First-principles data

When Sn2GeSi (space group P3m1) is calculated with mBEEF, the cell volume per atom is 27.9 A^3/atom.
We ran HISS on Mg<sub>2</sub>CoCu<sub>3</sub> (space group No. 166) and found that its cell volume per atom is 13.9 A^3/atom.
We ran HSE06 on Sc<sub>2</sub>Cd (space group No. 194) and found that its cell volume per atom is 22.9 A^3/atom.
When Au<sub>2</sub>CuSn (space group No. 160) (-0.5% biaxial strain in the (10-10) plane) is calculated with PBEsol, the cell volume per atom is 18.4 A^3/atom.
When KIn2ClBr2 (space group I4/mmm) is calculated with r²SCAN, the cell volume per atom is 35.0 A^3/atom.
We ran r²SCAN on LiHfRhPb (space group No. 216) and found that its cell volume per atom is 17.0 A^3/atom.
When ZrSiSe (P4/nmm) is measured, the volume is 18.30 Å³/atom (diffraction). When ZrSiSe (zirconium silicon selenide) (space group No. 129) is calculated with PET-OMAD-S (machine-learned potential), the cell volume per atom is 18.0 A^3/atom.
When Ag<sub>3</sub>Te (space group No. 221) is calculated with CHGNet 0.3.0 (machine-learned potential), the cell volume per atom is 20.9 A^3/atom.
When Ba<sub>3</sub>BeN<sub>2</sub>O (space group No. 123) is calculated with MACE-MPA-0 (machine-learned potential), the cell volume per atom is 20.9 A^3/atom.
When Mg2Zn3S4Se (space group I-4m2) is calculated with PBE0, the cell volume per atom is 21.6 A^3/atom.
When CoAlGe (space group P4/nmm) (-1% biaxial strain in the (110) plane) is calculated with OFR2, the cell volume per atom is 13.7 A^3/atom.
We ran vdW-DF-cx on TiNi<sub>2</sub>As<sub>2</sub> (space group No. 164) and found that its cell volume per atom is 15.1 A^3/atom.
We ran r²SCAN+rVV10 on Ba2NiZn (space group R3m) and found that its cell volume per atom is 34.7 A^3/atom.
When In2SbGaAlAs5 (space group Cm) is calculated with PBEsol, the cell volume per atom is 26.4 A^3/atom.
We ran MS-PBEl on ZrFeRhGa (space group No. 216) (+1.5% biaxial strain in the (001) plane) and found that its cell volume per atom is 14.9 A^3/atom.
When CaMgRh<sub>2</sub>N<sub>2</sub> (space group No. 123) is calculated with r²SCAN+D3(BJ)-ATM, the cell volume per atom is 14.2 A^3/atom.
We ran PBEsol on Na<sub>3</sub>Ag<sub>2</sub>AuF<sub>6</sub> (space group No. 12) and found that its cell volume per atom is 15.0 A^3/atom.
When Ge<sub>7</sub>C (space group No. 38) is calculated with GFN1-xTB (tight binding), the cell volume per atom is 21.5 A^3/atom.
We ran r²SCAN+D3(BJ) on Fr<sub>2</sub>BaSrF<sub>6</sub> (space group No. 225) and found that its cell volume per atom is 23.7 A^3/atom.
Experiment gives MgAgSb (I-4c2) a volume of 22.27 Å³/atom (diffraction). When MgAgSb (space group P63mc) is calculated with r²SCAN, the cell volume per atom is 22.6 A^3/atom.
We ran PET-OMat-S+D3(BJ) (machine-learned potential) on 1T-HfSe2 (space group P-3m1) and found that its cell volume per atom is 24.3 A^3/atom.
When SrSn2Sb2 (space group R-3m) is calculated with PET-OMat-S (machine-learned potential), the cell volume per atom is 39.4 A^3/atom.
We ran PBEsol on Ca<sub>2</sub>Pd<sub>3</sub>Ga (space group No. 166) and found that its cell volume per atom is 18.3 A^3/atom.
Measurements on TaCo3 (Pm-3m) find a volume of 12.36 Å³/atom (diffraction). When gamma′-TaCo<sub>3</sub> is calculated with EAM (force field), the cell volume per atom is 12.3 A^3/atom.
When CaMn<sub>2</sub>Bi<sub>2</sub> (space group No. 164) is calculated with HSE06 (remark: not the ground state), the cell volume per atom is 29.5 A^3/atom.
When LuAl<sub>3</sub>O<sub>6</sub> (space group No. 146) is calculated with r²SCAN+D3(BJ)-ATM, the cell volume per atom is 9.5 A^3/atom.
We ran HSE06 on Sr<sub>2</sub>CoZnO<sub>2</sub>Se<sub>2</sub> (space group No. 156) (remark: not the ground state) and found that its cell volume per atom is 20.7 A^3/atom.
We ran TM on MgAg<sub>2</sub>GeTe<sub>4</sub> (space group No. 121) and found that its cell volume per atom is 31.1 A^3/atom.
Measurements on VPd3 (I4/mmm) find a volume of 14.34 Å³/atom (diffraction). We ran HSE06 on VPd3 (space group Fmmm) (remark: doubtful) and found that its cell volume per atom is 15.0 A^3/atom.
We ran r²SCAN+rVV10 on Mg<sub>2</sub>Cd<sub>3</sub>Se<sub>5</sub> (space group No. 119) (+1% biaxial strain in the (001) plane) and found that its cell volume per atom is 27.5 A^3/atom.
We ran HSE06 on NaAuZn<sub>2</sub>Sn (space group No. 107) and found that its cell volume per atom is 21.0 A^3/atom.
We ran optB86b-vdW on Mo3TiC4 (space group Cmmm) and found that its cell volume per atom is 10.2 A^3/atom.